crystal, symmetry, system, method, volume [Å³ per atom], observed
HfCl3, P-31m, -, DFT (LDA), 21.8, -
tetragonal ordered Ba₂Zr₀.₅Ti₀.₅SnO₆, I4/mmm, -1% biaxial strain in the (100) plane, rigid-ion Morse (force field), 13.7, -
B6N5As, R32, at 3 GPa, rev-vdW-DF2, 9.5, -
rhombohedral elemental mercury, R-3m, -, r²SCAN+D3(BJ), 25.6, Hg (P21/c): volume = 45.13 Å³/atom (diffraction)
orthorhombic silicon dioxide, C222₁, -, DFT (r2SCAN), 14.9, volume = 15.08 Å³/atom (diffraction)
NiAs-type barium monoxide, P6₃/mmc, -, PBE+D3(BJ), 20.7, -
PtNi3Al4, P4/mmm, -, DFT (PBEsol), 12.4, -
hexagonal Co1 Cu5 Ni4, P-6m2, at 20 GPa, EAM (force field), 10.3, -
orthorhombic Al2 Ge1 Nd3 Ni2, Cmcm, -, DFT (PBE), 21.4, -
B2 RuAl, Pm-3m, -0.8% uniaxial strain along [001], DFT (PBEsol), 13.1, unstrained RuAl (Pm-3m): volume = 13.39 Å³/atom (diffraction)
TiNbN2, P4/mmm, -, DFT (r2SCAN), 10.2, -
Rh3Co3Al2, P-6m2, -, vdW-DF2, 14.1, -